Simulation summary

According to PBEsol, Ga3Sb2As in P3m1 (-1.5% biaxial strain in the (0001) plane) has a lattice parameter a of 4.165 Å, a unit cell dimension c of 10.43 Å, a density of 5.590 g/cc, a mean nearest-neighbor separation of 2.537 Å, a shortest As–neighbor distance in the first coordination shell of 2.464 Å and a longest As bond length in the first coordination shell of 2.522 Å.
At the PBE level, CaMgF$_{4}$ in Cmmm shows a lattice parameter a of 6.978 Å, a b-axis length of 7.127 Å, a unit cell dimension c of 3.326 Å, a density of 2.818 g/cc, a mean nearest-neighbor separation of 2.063 Å and a shortest Ca–neighbor distance in the first coordination shell of 2.247 Å.
According to PBE, ordered WGe$_{0.2}$Si$_{1.8}$ in Fmm2 (-2.4% strain applied along the [010] axis) has a lattice parameter a of 4.597 Å, a b-axis length of 22.37 Å, a unit cell dimension c of 7.942 Å, a density of 10.12 g/cc, a mean nearest-neighbor separation of 2.583 Å and a shortest W–neighbor distance in the first coordination shell of 2.568 Å.
According to PBE+U, BaYCo4O7 in Cmc21 has a lattice parameter a of 6.393 Å, a b-axis length of 11.01 Å and a unit cell dimension c of 10.37 Å.
At the PBEsol level, Ga$_{2}$AlAs$_{3}$ in Imm2 shows a lattice parameter a of 4.009 Å, a b-axis length of 12.03 Å, a unit cell dimension c of 5.667 Å, a density of 4.756 g/cc and a mean nearest-neighbor separation of 2.452 Å.
According to r²SCAN, ordered Sn$_{0.5}$Si$_{0.5}$O$_{2}$ in Pc (biaxial ε$_{∥}$ = +2%, (001) plane) has a lattice parameter a of 5.625 Å, a b-axis length of 8.173 Å, a unit cell dimension c of 4.222 Å, a density of 3.607 g/cc, a mean nearest-neighbor separation of 1.735 Å and a shortest Sn–neighbor distance in the first coordination shell of 1.922 Å.
According to PBEsol, InGaAl2Se6 in R3 (+1% uniaxial strain along [11-20]) has a lattice parameter a of 6.538 Å, a unit cell dimension c of 17.57 Å, a density of 5.419 g/cc, a mean nearest-neighbor separation of 2.545 Å, a shortest Se–neighbor distance in the first coordination shell of 2.525 Å and a longest Se bond length in the first coordination shell of 2.835 Å.
At the LDA level, Sr$_{2}$CaTi$_{3}$O$_{9}$ in Cmmm (-1% strain applied along the [010] axis) shows a lattice parameter a of 5.457 Å, a b-axis length of 16.14 Å, a unit cell dimension c of 3.852 Å, a density of 4.923 g/cc, a mean nearest-neighbor separation of 2.067 Å and a shortest Ca–neighbor distance in the first coordination shell of 2.644 Å.
At the PBE level, LaNi9In2 in P4/mbm shows a lattice parameter a of 8.307 Å and a unit cell dimension c of 4.874 Å. As measured, it has a = 8.339, c = 4.877 Å (YNi9In2 type).
According to PBE, Sn3SeTe2 in P-3m1 (at 1 GPa) has a lattice parameter a of 4.419 Å, a unit cell dimension c of 10.80 Å, a density of 6.277 g/cc and a mean nearest-neighbor separation of 3.100 Å.
At the PBE level, γ-CuTi-type TiAg (biaxial ε$_{∥}$ = +1.5%, (001) plane) shows a lattice parameter a of 2.956 Å, a unit cell dimension c of 8.094 Å, a density of 7.315 g/cc, a mean nearest-neighbor separation of 2.871 Å, a shortest Ag–neighbor distance in the first coordination shell of 2.944 Å and a longest Ag bond length in the first coordination shell of 2.956 Å. When unstrained TiAg (P4/nmm) is measured, a = 2.903 Å.
According to PBE+D3(BJ), ordered W$_{0.5}$Mo$_{0.5}$Te$_{2}$ in Pm (biaxial ε$_{∥}$ = -2%, (001) plane) has a lattice parameter a of 6.177 Å, a b-axis length of 3.412 Å, a unit cell dimension c of 13.87 Å, a density of 9.005 g/cc, a mean nearest-neighbor separation of 2.731 Å and a shortest Mo–neighbor distance in the first coordination shell of 2.695 Å.